At the DFT-PBEsol level, the (010) face of HfTiSi2 (P21/m, monoclinic) (3.7 Å film) shows a density of states within about 0.2 eV of the Fermi level of 0.717 states/eV per atom. At the PBE+D3(BJ) level, a 2D sheet of In5GaTe3Se3 (Cm, monoclinic) (1 layer) shows an electron affinity of 4.10 eV. According to PBEsol+D3, KNO3 phase IV has a volume of 15.0 Å³/atom. As measured, it has a volume of 15.96 Å³/atom (298 K, diffraction). At the PET-OMat-S (machine-learned potential) level, a neutral Al vacancy in GaAlNAs (P3m1) (36-atom cell, from the pure elements) shows a defect formation energy of 0.87 eV.